Calculated properties

We ran GGA-PBEsol on InCo$_2$Zr$_2$ [P4/mbm] (ε_[100] = -1.5%, uniaxial) (remark: doubtful: the k-mesh, or the interpolation on it, may be too coarse) and found that its density of states N(E) averaged over approximately E$_F$ ± 0.2 eV is 0.909 states/eV per atom.

We ran GGA-PBEsol on KAgCl$_2$ (potassium dichloroargentate(I)) [P$\bar{3}$m1] and found that its Debye temperature Θ$_D$ from the average sound velocity is 152.5 K.

When HgSO$_4$ (mercury(II) sulfate) [F$\bar{4}$3m] is calculated with HSE06@PBE, the computed energy gap is 3.56 eV. When HgSO4 (Pmn21) is measured, the band gap is 4.13 eV (298 K, UV-Vis-NIR transmittance).

When MnPtAs [P42/mmc] is calculated with r²SCAN, the computed energy gap is 0.00 eV.